First-principles data

Sn5SSe3Te in R3m, no. 160, ε_[0001] = -0.75%, uniaxial / SevenNet-l3i5 (machine-learned potential) (remark: without LO-TO splitting) / top zone-centre optical mode 196 cm⁻¹
Cd5HgS4Se2 in P-3m1, no. 164 / r2SCAN+SOC (remark: doubtful) / density of electronic states g(E) within roughly 0.4 eV on either side of the Fermi level 0.171 states/eV per atom
BaSr2MgAg2 in I4mm, no. 107 / PBEsol / longitudinal sound velocity vl (polycrystalline) 3.006 km s⁻¹ / transverse elastic wave velocity in the polycrystal 1.643 km s⁻¹ / Debye temperature ΘD from the average sound velocity 172.3 K
GaAl2NP2 in Imm2 / vdW-DF2 / lowest zone-centre optic mode frequency (negative when imaginary) 107.0 cm⁻¹
GaAlBAs3 in Imm2, no. 44 / HSE06 / computed energy band gap 1.46 eV
LaRu2SiAs in I4mm, no. 107, under biaxial strain of +0.5% in the (001) plane / MS-B86bl / density of electronic states g(E) within roughly 0.2 eV on either side of the Fermi level 0.418 states/eV per atom / strain energy 0.703 meV per atom / average in-plane stress (σxx + σyy)/2 (tensile > 0) 1.499 GPa
wurtzite zinc(II) oxide, ε_[11-20] = -1%, uniaxial / PET-OMat-S (machine-learned potential) / strain energy 0.426 meV per atom / uniaxial stress (tension positive) -1.161 GPa
ZrAuCuAl in F-43m, no. 216 / LDA / volume per atom 15.9 A^3/atom
In2STeSe in Cc, no. 9 / r²SCAN / mean separation ⟨d⟩ between tellurium and its 3 closest neighbors 2.826 Å / mean separation ⟨d⟩ between selenium and its 3 closest neighbors 2.654 Å
TaNiAl2 in P4/mmm, no. 123 / HSE06 / Debye temperature ΘD from the average sound velocity 444.9 K
Sr2NiO2F2 in I4/mmm, no. 139 / r²SCAN / lowest zone-centre optic mode frequency (negative when imaginary) 126.0 cm⁻¹
In5AlN3As3 in P3m1, no. 156 / PET-OMat-S (machine-learned potential) / volume per atom 21.3 A^3/atom
HfPdSi in Pnma, no. 62 / PBEsol / volume per atom 15.7 A^3/atom; vs experiment: volume 16.05 Å³/atom (diffraction)
NbTiN2 in Pmc21 / PBEsol (remark: without LO-TO splitting) / top zone-centre optical mode 577 cm⁻¹
LaPtGe2Si in I4mm, no. 107, constrained to the LaNiGe2Si lattice / PBEsol / computed energy band gap 0.00 eV
Hf4SSe7 in P3m1 / rVV10 (remark: without LO-TO splitting) / top zone-centre optical mode 289 cm⁻¹
AgBSeS in Cc, no. 9 / GW (G0W0@PBEsol) / computed energy band gap 2.34 eV
RbHS in R3m, at 3 GPa / HSE06 / computed energy band gap 4.57 eV
CoNi2 in I4/mmm, no. 139 / PBEsol / computed energy band gap 0.00 eV
ScZn2 in Cmmm, no. 65 / LDA / density of electronic states g(E) within roughly 0.4 eV on either side of the Fermi level 0.715 states/eV per atom
HfFe5 in F-43m, +3.6% uniaxial strain along [110] / r²SCAN / net spin moment 1.96 μB/atom
CsRbCdCa2O4 in Cm, no. 8 / r²SCAN / heat of formation -1.94 eV/atom
Ca5Te3SSe in Cm, no. 8 / optB88-vdW (remark: doubtful: it includes the strain energy of another functional's geometry) / heat of formation -1.96 eV/atom
digallium pentatelluride in I4/m, no. 87, under biaxial strain of +1.2% in the (001) plane / r²SCAN (remark: without LO-TO splitting) / top zone-centre optical mode 234 cm⁻¹
Bi2SbS in R-3m, no. 166 / HSE06 / lowest zone-centre optic mode frequency (negative when imaginary) -47.25 cm⁻¹
In2GaAl2N5 in R3m, no. 160, ε_[1-100] = +2%, uniaxial / PBEsol / computed smallest direct gap 0.738 eV
AlBP2 in P-4m2, no. 115, uniaxial ε_[110] = -1.5%, ε⊥ = 0 / PBEsol / computed energy band gap 0.32 eV
BaHfV2O8 in P-3m1, no. 164 / PBEsol / heat of formation -2.91 eV/atom
C2N2 in Pbca, at 1 GPa / LDA / computed energy band gap 4.51 eV
Ti2Te in P63/mmc, no. 194, constrained to the Pt2Te lattice / HISS / density of electronic states g(E) within roughly 0.2 eV on either side of the Fermi level 0.702 states/eV per atom / spin polarization ratio near the Fermi energy -39.83 % / largest local spin magnetic moment μ_spin 1.026 μB
Ta3Nb2 in R-3m / PET-OMat-S (machine-learned potential) / elastic stiffness coefficient c44 30.41 GPa / VRH Poisson's ratio 0.433 / longitudinal sound velocity vl (polycrystalline) 3.995 km s⁻¹ / transverse elastic wave velocity in the polycrystal 1.369 km s⁻¹ / Debye temperature ΘD from the average sound velocity 176.0 K
TaRh2 in Cmcm, no. 63, constrained to the TaPt2 lattice / r²SCAN / density of electronic states g(E) within roughly 0.2 eV on either side of the Fermi level 0.905 states/eV per atom / ħω_p (directional average) 3.773 eV / (ρλ)_avg over directions 12.54 10⁻¹⁶ Ω m²